Computed values

At the PBEsol level, the (11-20) surface of CSi7 in R3m (7.3 Å film) shows a mean NN distance of 2.163 angstrom, a slab thickness d between the centres of the outermost atoms of 6.507 angstrom and a shortest interatomic contact of 1.821 angstrom.

At the r²SCAN+rVV10 level, a neutral Ru-on-La antisite in C15 LaRu2 in Fd-3m (24-atom cell) shows a DOS within ~0.4 eV of E<sub>F</sub> of 1.317 states/eV per atom.

According to LDA, the (001) surface of W2MoSi6 in C222 (19.8 Å film) has a work function φ of 4.48 eV.

According to PBE, SnGeSi<sub>4</sub>O<sub>12</sub> in C2, no. 5 (remark: doubtful) has an orientationally averaged effective hole mass (harmonic average) of 3.186 m_0.

According to r²SCAN+D3(BJ), a sheet of LiAuI4 in P21/c (1 layer) has an E<sub>form</sub> of -0.68 eV/atom.

According to PBEsol, the ordered Mg<sub>0.5</sub>Hg<sub>0.5</sub>O (11-20) surface in P3m1, no. 156 (8.4 Å film) has an electron affinity of 5.10 eV.

At the LDA level, ordered Mo<sub>0.5</sub>W<sub>0.5</sub>S<sub>1.5</sub>Se<sub>0.5</sub> in P3m1, no. 156 shows a theoretical largest eigenvalue gap in the neighborhood of the Fermi level of 0.662 eV and a theoretical HOMO-LUMO energy gap ΔE<sub>HL</sub> of 0.662 eV.

At the LDA level, the SrAg<sub>2</sub>Si<sub>2</sub> (100) surface in I4/mmm, no. 139 (4.3 Å film) shows a mean NN distance of 2.537 angstrom, a slab thickness d between the centres of the outermost atoms of 2.226 angstrom and a shortest interatomic contact of 2.311 angstrom.

At the PBE level, Zn2Cd3SSe2Te2 in Cm shows an average distance d<sub>avg</sub> from Zn to the 4 nearest atoms of 2.521 angstrom and an average distance d<sub>avg</sub> from Cd to the 4 nearest atoms of 2.752 angstrom.

In experiments on BaSnO3 (Pm-3m), the shear modulus is 99.9 GPa (polycrystal, 95% dense, ultrasonic pulse-echo), the Young's modulus is 244 GPa (cubic, ceramic) and the Poisson's ratio is 0.22 (cubic, ceramic, 298 K, about 95% dense, derived from measured E and G). At the PET-OMAD-S+D3(BJ) (machine-learned potential) level, cubic barium stannate in Pm-3m, no. 221 shows an arithmetic mean of the Voigt and Reuss shear moduli of 100.7 GPa, a polycrystalline Young's modulus (Hill) of 249.3 GPa, a C11 of 299.6 GPa, a C12 of 87.57 GPa, a C44 of 97.35 GPa and a Poisson's ratio from the Hill-averaged bulk and shear moduli of 0.237.

According to r2SCAN, TaNb<sub>2</sub>Sb in Ama2, no. 40 has a mean atomic volume of 18.4 Å3/atom.

Experimentally, AlN (P63mc) has an ionisation energy of 9.5 eV (air-exposed epitaxial film, unchanged after sputter and anneal, synchrotron ARUPS). At the r²SCAN+D3(BJ) level, the wurtzite aluminum nitride (10-10) surface in P6<sub>3</sub>mc, no. 186 (8.1 Å film) shows an E<sub>vac</sub> − E<sub>VBM</sub> of 5.87 eV.